DFT results

TaTiMo2Si4 (Pm)
functional: PET-MAD-S 1.6 (machine-learned potential)
lowest optical phonon at the zone centre (negative if imaginary): 130.3 cm⁻¹

monoclinic Sc6As2PSe3 (C2/m), +2.4% uniaxial deformation along [100], cell otherwise fixed
functional: DFT-LDA
calculated band gap: 0.0 eV

tetragonal Ir2InGa (P4/mmm)
functional: GGA-PBEsol
remark: doubtful
mean Fermi velocity: 7.885 10⁵ m/s

rhombohedral Mg2Hg2ZnTe5 (R3m)
functional: DD-r²SCANH
calculated band gap: 1.3 eV

rhombohedral palladium silicide (Pd2Si) (R-3m)
functional: r2SCAN meta-GGA
volume: 15 Å³ per atom
measured: Pd2Si (P-62m): volume 13.94 Å³/atom (diffraction)

tetragonal Li2TlAsSe4 (I-42m)
functional: MACE-MPA-0 (machine-learned potential)
shear modulus (Hill average): 7.13 GPa
Young's modulus (Hill average): 18.53 GPa
elastic constant C11: 33.02 GPa
elastic constant C12: 16.48 GPa
elastic constant C13: 11.00 GPa
elastic constant C33: 13.88 GPa

tetragonal LuMo5 (P4/mmm), uniaxially strained by +1% along [100]
functional: GGA-PBEsol
density of states within about 0.2 eV of the Fermi level: 0.745 states/eV per atom
energy relative to the unstrained cell: 1.517 meV/atom
uniaxial stress, positive in tension: 2.887 GPa

monoclinic Ti3Ge5As (C2)
functional: HSE06 hybrid DFT
density of states within about 0.2 eV of the Fermi level: 0.278 states/eV per atom

orthorhombic MoGeSi (Fdd2)
functional: HSE03
volume: 14 Å³ per atom

monoclinic Sn2Sb2Te5 (Cm)
functional: DFT-LDA
remark: doubtful: it includes the strain energy of another functional's geometry
formation energy: -0.1 eV per atom

orthorhombic ZrRh (Pnma), in the ZrAl lattice
functional: r2SCAN meta-GGA
mean distance to the nearest neighbour: 2.706 Å
mean distance from the Rh site to its 12 nearest neighbours: 3.038 Å

trigonal CdHg2SeTe2 (P3m1)
functional: DFT-LDA
lowest optical phonon at the zone centre (negative if imaginary): 21.29 cm⁻¹

Zn3Ag (P-6m2)
functional: WC
remark: doubtful
density of states within about 0.2 eV of the Fermi level: 0.207 states/eV per atom
mean Fermi velocity: 12.05 10⁵ m/s

trigonal CuAl3 (P-3m1)
functional: GGA-PBEsol
resistivity from phonons at 300 K (in the basal plane): 4.756 μΩ cm
resistivity from phonons at 300 K (along c): 4.371 μΩ cm
electron-phonon coupling constant λ: 0.361
electrons' mean free path at 300 K: 17.15 nm

orthorhombic HfTi2Mo (Immm), in the HfTi2Cr lattice
functional: HSE06 hybrid DFT
calculated band gap: 0.0 eV

rhombohedral NaRb2TlI6 (R-3)
functional: r2SCAN meta-GGA
remark: doubtful
mean electronic relative permittivity: 4.706
long-wavelength refractive index (mean over directions): 2.169

orthorhombic AlInGa2As3Sb (Amm2)
functional: r²SCAN+SOC
formation energy: -0.4 eV per atom

trigonal VSnS2Se2 (P-3m1), under biaxial strain of -1% in the (0001) plane
functional: HSE06+D3(BJ)
largest spin moment on one atom: 1.299 μB
energy relative to the unstrained cell: 2.100 meV/atom
mean in-plane stress, positive in tension: -1.640 GPa

tetragonal Mn3FeNi2 (P4/mmm), +3% biaxial strain in (110), no Poisson relaxation
functional: r2SCAN meta-GGA
remark: without LO-TO splitting
highest zone-center phonon frequency: 288 cm⁻¹

tetragonal CoIn2Cu (P4/mmm)
functional: HSE12s
remark: not the ground state; doubtful: it relaxed to a cell whose proportions differ from the given one's by over 8%
volume: 18 Å³ per atom

two-layer pseudowollastonite (calcium metasilicate), +2% biaxial strain in (001), no Poisson relaxation
functional: GGA-PBEsol
lowest optical phonon at the zone centre (negative if imaginary): 37.03 cm⁻¹
mean electronic relative permittivity: 2.871
long-wavelength refractive index (mean over directions): 1.694
measured: unstrained CaSiO3 (pseudowollastonite, C2/c): refractive index 1.611 (at 589 nm)

rhombohedral RbBiSeTe (R3m)
functional: mBEEF
remark: doubtful
hole mass (harmonic mean over directions): 1.505 m_e

monoclinic Ag2HgGeS3Te (Cm), under biaxial strain of +3% in the (001) plane
functional: r2SCAN meta-GGA
remark: doubtful: the gap is so narrow that the bands may be crossed or inverted
calculated smallest direct gap: 0.210 eV

Mg3Pt6CoNi2 (C2/m)
functional: HSE03
density of states within about 0.4 eV of the Fermi level: 0.284 states/eV per atom
spin polarisation near the Fermi level: -17.58 %
largest spin moment on one atom: 2.604 μB

tetragonal IrRh (P4/mmm)
functional: optB86b-vdW
density of states within about 0.2 eV of the Fermi level: 1.141 states/eV per atom
mean Fermi velocity: 5.805 10⁵ m/s
Drude plasma energy (mean over directions): 9.684 eV
Drude plasma energy (in the basal plane): 9.770 eV
Drude plasma energy (along c): 9.510 eV
resistivity times mean free path, ρλ (mean over directions): 3.696 10⁻¹⁶ Ω m²

rhombohedral Na3MnH6 (R-3), under biaxial strain of -1.2% in the (11-20) plane
functional: GGA-PBEsol
volume: 10 Å³ per atom

L12 Pt3In, uniaxially strained by +3.6% along [001]
functional: r2SCAN meta-GGA
remark: doubtful
energy relative to the unstrained cell: 10.51 meV/atom

Cu2STe (R3m)
functional: vdW-DF-C09
volume: 21 Å³ per atom

monoclinic B2PSb (C2/m)
functional: GGA-PBEsol
mean distance from the B site to its 3 nearest neighbours: 2.172 Å

cubic SrMgTi2O6 (Fm-3m)
functional: HSE06+BSE
binding energy of the lowest direct exciton: 0.422 eV
refractive index at 589 nm with excitons: 2.489

rhombohedral Ca2Mg3Ag (R-3m)
functional: GGA-PBEsol
calculated band gap: 0.0 eV

orthorhombic PbSnSeTe (Amm2), under biaxial strain of -1% in the (010) plane
functional: HSE06 hybrid DFT
remark: doubtful: the k-points may have missed a band edge, or a crossing of bands
calculated band gap: 0.4 eV